Simulation summary

DFT-r2SCAN gives HfTi2N (space group Cmc2_1) a formation energy of -1.06 eV atom⁻¹.

DFT-PBEsol gives CuMgAlSe3 (space group Cm) a volume per atom of 22.8 Å³/atom.

r²SCAN+D3(BJ)-ATM gives Nb3Sb2 (space group R-3m) (under an applied pressure of 2 GPa) a density of states within about 0.2 eV of the Fermi energy of 0.656 states/eV per atom.

DFT-r2SCAN gives Sr6TeS4Se (space group C2/m) a volume per atom of 29.8 Å³/atom.

DFT-r2SCAN predicts that Ge7Si (space group P-4m2) (+2% [100] uniaxial strain) has a lowest optical-branch frequency at the BZ center (negative for an imaginary mode) of 75.85 1/cm.

mBEEF gives TiCo2Sn (space group P4/mmm) (+1% equibiaxial strain in (001)) a density of states within about 0.2 eV of the Fermi energy of 0.233 states/eV per atom, an average Fermi velocity of 5.065 10⁵ m/s, a spin polarization around the Fermi energy of 52.12 % and a highest spin moment of any atom of 1.311 Bohr magnetons. When unstrained TiCo2Sn (Fm-3m) is measured, the ordered moment is 1.03 μB (for Co, Moment per Co).

MACE-MPA-0 (machine-learned potential) gives SrAg3 (space group R-3m) a formation energy of -0.21 eV atom⁻¹.

SevenNet-l3i5+D3(BJ) (machine-learned potential) predicts that Sr4Zr3O10 (space group I4/mmm) (under uniaxial strain of +3% in the [100] direction, other dimensions fixed) has a ΔE vs. the undeformed cell of 11.24 meV/atom and a σ_uniaxial (tensile > 0) of 7.616 GPa.

LDA (VWN) predicts that UPt2Si2 (space group I4/mmm) has a highest spin moment of any atom of 1.896 Bohr magnetons. Experimentally, UPt2Si2 (P4/nmm) has an ordered moment of 1.67 μB (for U).

PET-MAD-S 1.6 (machine-learned potential) gives CsZnAlP2 (space group C2/m) (remark: without LO-TO splitting) a maximum zone-center phonon frequency (no LO-TO splitting) of 422 1/cm.

PBEsol+DMFT gives Pd5Al3 (space group Cmmm) a largest persistent d-electron local moment in the paramagnet of 0.022 Bohr magnetons, a largest instantaneous d-shell magnetic moment of 0.703 Bohr magnetons and a QP mass enhancement of 1.018.

rVV10 predicts that TiCr2S6 (space group C2/m) (-0.75% uniaxial strain along [010]) has a volume per atom of 18.2 Å³/atom.